DFT results

Calculations on TiTaN$_2$ (space group P-3m1) with DFT (PBE) yield a density of states within about 0.2 eV of the Fermi energy of 0.569 states/eV per atom, a ⟨v$_F$⟩ of 3.387 10⁵ m/s, a G$_{Hill}$ of 198.8 GPa, a polycrystalline Young's modulus (Hill) of 484.9 GPa, a c$_{11}$ of 521.6 GPa and a c$_{12}$ of 132.6 GPa. Calculations on Cd4Zn2S5Te (space group P3m1) (at 0.5 GPa) with Stillinger-Weber (force field) (remark: without LO-TO splitting) yield a highest Γ-point phonon frequency of 441 cm-1. With DFT (PBEsol), we obtain for Li$_3$Ni$_3$AgO$_8$ (space group R-3m) a lattice constant a of 5.841 Å, a unit cell dimension c of 14.18 Å, a ρ of 5.147 g cm⁻³, a mean nearest-neighbour distance of 1.953 Å, a min. Ag–1NN distance of 2.099 Å and a maximum distance from Ag to its first-shell neighbors of 2.099 Å. Calculations on ZrPCl (space group P3m1) with GLLB-SC yield a hole eff. mass (directional harmonic avg.) of 1.272 m₀. Calculations on AlBN$_2$ (space group R3m) ((0001) plane strained biaxially by +2%, remaining dimensions unchanged) with SevenNet-l3i5 (machine-learned potential) yield a lowest zone-center optical phonon frequency (negative if imaginary) of 277.1 cm-1. With DFT-LDA, we obtain for gupeiite (Fe$_3$Si) a density of states within about 0.2 eV of the Fermi energy of 0.809 states/eV per atom, a ⟨v$_F$⟩ of 2.393 10⁵ m/s, a spin polarization around the Fermi energy of -8.55 % and a largest local magnetic moment (spin contribution) of 2.490 Bohr magnetons. When Fe3Si (Fm-3m) is measured, the ordered moment is 1.35 μB (DO3 ordered, for Fe, polarized neutron diffraction). With WC, we obtain for ZrSiO4 (space group I41/amd) (+1.5% uniaxial strain along [001], other dimensions held) (remark: doubtful: the differences between the cells may be largely numerical noise or rounding) a hole eff. mass (directional harmonic avg.) of 2.148 m₀. Calculations on Ta$_2$V$_3$Si (space group P6$_3$/mmc) (ε$_{biax}$ = +1.5% in the (0001) plane) with DFT (PBE) yield an average volume per atom of 15.0 Å3/atom. Calculations on K2In2Fe2O7 (space group P-31m) with DFT (r2SCAN) yield a largest local magnetic moment (spin contribution) of 3.950 Bohr magnetons. Calculations on GaAl3NSb3 (space group Cm) with DFT (PBEsol) yield an enthalpy of formation of -0.10 eV per atom. With DFT (PBE), we obtain for Pb$_2$ZrRuO$_6$ (space group P4/mmm) a lowest zone-center optical phonon frequency (negative if imaginary) of -107.7 cm-1. Calculations on InAlO$_3$ (space group P6$_3$/mmc) with GLLB-SC yield a theoretical E$_g$ (direct) of 4.649 eV. Calculations on WCrO$_6$ (space group Amm2) with r2SCAN+rVV10 yield an average volume per atom of 13.4 Å3/atom. With DFT (PBEsol), we obtain for MnFePt3Ni3 (space group P-4m2) (on the lattice of MnFeCo3Ni3) a largest local magnetic moment (spin contribution) of 2.737 Bohr magnetons. Calculations on SnSi$_2$O$_6$ (space group C2) with GW (G₀W₀@PBE) yield a theoretical E$_g$ (direct) of 6.183 eV. With DFT-LDA, we obtain for hcp Au (space group P63/mmc) an average volume per atom of 16.7 Å3/atom. Measurements on it find a volume of 17.77 Å³/atom (diffraction). With DFT-LDA, we obtain for Ga$_5$InP$_6$ (space group P3m1) a theoretical E$_g$ (direct) of 1.054 eV. With DFT (PBE), we obtain for TiO$_2$ (space group Pnma) (ε$_{biax}$ = +1% in the (010) plane) an average volume per atom of 17.2 Å3/atom. When unstrained TiO2 (P42/mnm) is measured, the volume is 10.40 Å³/atom (diffraction). With DFT (PBEsol), we obtain for Ge$_7$S$_3$Se$_4$ (space group R3m) (R3m-type order, 14% pairs of dissimilar atoms) an enthalpy of formation of -0.26 eV per atom. Calculations on BC$_2$N (space group Pmm2) with AM05 yield an average volume per atom of 5.8 Å3/atom. With PBE+rVV10L, we obtain for VZr (space group Pm-3m) (+2.4% strain along the [001] axis, no transverse cell relaxation) a density of states within about 0.4 eV of the Fermi energy of 1.121 states/eV per atom, a largest local magnetic moment (spin contribution) of 1.989 Bohr magnetons, an E$_{strain}$ of 4.556 meV per atom and an applied uniaxial stress (σ > 0 for tension) of 3.311 GPa. With DFT (r2SCAN), we obtain for W$_2$PtNi (space group Pmmm) an enthalpy of formation of -0.03 eV per atom. With DFT (PBE), we obtain for ordered Si$_{0.5}$Sn$_{0.5}$ (space group Pm-3m) an average volume per atom of 21.5 Å3/atom. With PET-OMat-S (machine-learned potential), we obtain for AgAuSb (space group P4/nmm) an average volume per atom of 23.8 Å3/atom.